Calculated properties

Calculations on PdTiO4 in I41md (no spin) with r2SCAN meta-GGA yield a volume of 10.6 Å³ per atom.

Calculations on TiV6Ga in F4132 with r2SCAN meta-GGA yield a formation energy of -0.09 eV per atom.

Calculations on tetragonal LiTmTa5 in P4mm with r2SCAN meta-GGA (remark: 4f moments left out; the magnetic order is undecided) yield a largest atomic moment of 0.17 μB, a magnetisation of 0.03 T, a size of the spin polarisation at Fermi level of 6 % and a lead of parallel spins over the best other order of 1 meV per magnetic atom.

With r2SCAN+rVV10, we obtain for WOSe in P312 a volume of 16.5 Å³ per atom.

With r2SCAN meta-GGA, we obtain for orthorhombic TlCu3Ti2Se5 in Cmcm a density of 6.63 g/cm³, an energy above competing phases of 115 meV/atom and a cohesive energy of 3.97 eV/atom.

Calculations on triclinic CaGa2WTe6 in P-1 with r2SCAN meta-GGA yield a magnetic moment of 0.00 μB per atom.

With r2SCAN+U, we obtain for trigonal SrFe8Sc4V2O24 in P-3m1 a formation energy of -2.47 eV per atom.

Calculations on tetragonal TaMn in I41/amd with r2SCAN+DMFT at 600 K with a fixed double counting, paramagnetic yield a paramagnet's gap by DMFT of 0.0 eV, a largest instantaneous local moment along one axis by DMFT of 2.14 μB and a paramagnet's largest lasting local moment along one axis by DMFT of 0.77 μB.

With r2SCAN+U+rVV10, we obtain for FeSeF7 in R-3m a largest atomic moment of 3.80 μB, a magnetisation of 0.00 T and a lead of parallel spins over the best other order of -1 meV per magnetic atom.

Calculations on monoclinic NbPTe3Se in P2 with r2SCAN+rVV10 yield a density of 6.25 g/cm³, an energy above competing phases of 74 meV/atom, a cohesive energy of 3.80 eV/atom and a states at Fermi level of 0.24 per eV per atom.

With r2SCAN+rVV10, we obtain for monoclinic Zr3CO4 in P21/m a density of 6.07 g/cm³, an energy above competing phases of 69 meV/atom, a cohesive energy of 7.67 eV/atom and a states at Fermi level of 0.03 per eV per atom.

With r2SCAN meta-GGA, we obtain for orthorhombic Fe3GaO6 in Pna21 a volume of 10.5 Å³ per atom.

Calculations on tetragonal TlInTe2 in I4/mcm with r2SCAN+rVV10 yield a volume of 32.8 Å³ per atom. When it is measured, the volume is 32.28 Å³/atom (diffraction).

Calculations on orthorhombic YPaIr in Pnma with r2SCAN meta-GGA yield a magnetic moment of 0.00 μB per atom.

Calculations on NaBi2SbO6 in Pbcn (no spin) with r2SCAN+rVV10 yield a density of 7.30 g/cm³ and a cohesive energy of 4.20 eV/atom.

With derived from the RPA on the spins' coupling (on r2SCAN+U's orbitals), we obtain for triclinic Ag6MgMo10O33 in P1 (remark: too small to rank the orders) a lead of the best antiparallel order over parallel spins by the RPA of 1 meV per magnetic atom.